First-principles data

tetragonal titanium rhodium antimonide Ti10RhSb5 (I422) by DFT-r2SCAN -> number of electrons in occupied 5p states per Sb atom 3.8, Sb 5p-band center vs. E_F (occupied states) -3.90 eV
monoclinic C4H2N2NiO5S (P2_1) by DFT-HSE06 -> theoretical electronic band gap 3.86 eV
monoclinic Br1 Cl4 Ga1 Sn1 (C2/m) by r2SCAN+rVV10 shifted to the HSE06 gap -> refractive index at 589 nm for light polarized along b 1.91, n (λ = 589 nm, E at 28° to c) 1.91, refractive index for 589 nm light polarised at an angle of 52° to the a-axis 1.96
trigonal lithium thallium technetium bromide LiTlTcBr6 (P-31c) by r2SCAN+rVV10 shifted to the HSE06 gap -> static refractive index n(0) 2.23, optical dielectric constant 4.98, index of refraction at 589 nm 2.62, birefringence in the long-wavelength limit 0.045, Δn(589 nm) 0.137, photon energy at which the direct absorption coefficient reaches 1 μm⁻¹ 2.21 eV
tetragonal SrIn2Al2 intermetallic (I4/mmm) by DFT-r2SCAN -> optical dielectric constant (real part, 633 nm) 2.1, ε_2 at 633 nm 33
trigonal strontium manganese fluoride SrMnF6 (P-31c) by DFT-HSE06 -> magnitude of the largest Mn magnetic moment within atomic spheres 2.53 Bohr magnetons
hexagonal Ca3AgIn3Sn2 intermetallic (P-62m) by DFT-r2SCAN -> number of electrons in occupied 5s states per Sn atom 1.5, Sn 5s-band center vs. E_F (occupied states) -7.44 eV, number of electrons in occupied 5p states per Sn atom 3.5, Sn 5p-band center vs. E_F (occupied states) -2.19 eV
monoclinic Ac1 K2 Sb1 Te4 (P2/m) by r2SCAN+rVV10 -> effective hole mass along a direction 5° from the a axis 0.47 mₑ, effective hole mass parallel to b 1.6 mₑ, effective mass of holes at 5° to the ab-plane normal 3.1 mₑ
L12 Fe3Al (Pm-3m) by DFT-r2SCAN -> formation energy per atom -0.17 eV per atom; vs measured: Fe3Al (Fm-3m): formation enthalpy -78 kJ/mol (assessed experimental data)
rhombohedral Na2 O6 Rh1 Te1 (R3) by DFT-HSE06 -> magnitude of the largest Rh magnetic moment within atomic spheres 0.55 Bohr magnetons, magnitude of the largest O magnetic moment within atomic spheres 0.13 Bohr magnetons
monoclinic lead gallium uranium iodide PbGa2UI8 (P2/m) by r2SCAN+U -> total magnetic moment per atom 0.00 μB per atom
rock-salt TlCl by r2SCAN+rVV10 shifted to the HSE06 gap -> photon energy at which the direct absorption coefficient reaches 10 μm⁻¹ 4.04 eV, optical absorption coefficient for vertical transitions at a wavelength of 589 nm 0.00 per μm, η_max of an ideal 0.5 μm thick solar cell (direct transitions only) 4.0 %